## BAs (P6$_3$/mmc, No. 194), -3% isotropic strain within the (0001) plane
r2SCAN+rVV10 results
lowest Γ-point phonon frequency excluding acoustic modes (imaginary reported as negative): 26.40 cm-1

## In5PAs4 (I-4m2), +3% uniaxial strain along [110]
r2SCAN results
strain averaged over the two transverse directions: -1.014 %

## titanium nitride (TiN), at a pressure of 12 GPa
r2SCAN results
N(E) within ~0.2 eV of E$_F$: 0.387 states/eV per atom
mean Fermi speed: 7.617 10⁵ m/s
orientationally averaged unscreened plasma frequency: 8.109 eV
direction-averaged ρλ: 5.876 10⁻¹⁶ Ω m²
measured: TiN (Fm-3m) at ambient pressure: plasma energy 7 eV

## cubic BaZrO$_3$ (Pm$\bar{3}$m, No. 221)
PET-OMAD-S (machine-learned potential) results
V/N: 15 Å³/atom
measured: volume 14.73 Å³/atom (diffraction)

## MoSSe, sheet, +1% biaxial strain in its plane
HSE06@PBE results
remark: doubtful
ionization potential: 5.6 eV

## thallium cadmium iodide (TlCdI$_3$) (Cmcm, No. 63)
PBE results
V/N: 39 Å³/atom

## intermetallic Mg$_2$PdZn (P4/mmm, No. 123)
revPBE results
remark: without LO-TO splitting
ω$_{max}$(Γ): 263 cm-1

## vanadium manganese boride (VMnB) (Fmmm, No. 69)
r2SCAN results
N(E) within ~0.2 eV of E$_F$: 0.724 states/eV per atom
spin polarization P close to the Fermi level: 23.61 %
largest local magnetic moment (spin contribution): 1.318 μ_B

## Pt3Cu2Hg3 (P4mm), +0.5% biaxial strain in the (001) plane
PBEsol results
N(E) within ~0.2 eV of E$_F$: 0.350 states/eV per atom
total energy per atom referenced to zero strain: 0.145 meV/atom
average in-plane stress (tensile positive): 0.551 GPa

## Cd$_2$Ge$_2$S$_3$Te (Pmmm, No. 47)
SevenNet-l3i5 (machine-learned potential) results
remark: without LO-TO splitting
ω$_{max}$(Γ): 240 cm-1

## ScB$_7$N$_8$ (Imm2, No. 44)
LDA results
remark: doubtful
N(E) within ~0.4 eV of E$_F$: 0.085 states/eV per atom

## Tl2InI3 (Cmmm)
LDA results
V/N: 33 Å³/atom

## AuBr, sheet
PBE results
lattice constant a: 6.031 Å
vertical height h between the lowest and highest atoms: 3.996 Å

## calcium cobalt vanadium oxide (Ca$_2$CoVO$_6$) (P4/mmm, No. 123)
PBE results
V/N: 11 Å³/atom

## Ge9C (Cm)
PET-MAD-S 1.6 (machine-learned potential) results
ΔH$_f$: 0.2 eV atom⁻¹

## SnSi2O6 (C222), on the lattice of GeSi2O6
PBEsol results
remark: doubtful
hole conductivity effective mass (directional harmonic mean): 2.048 m₀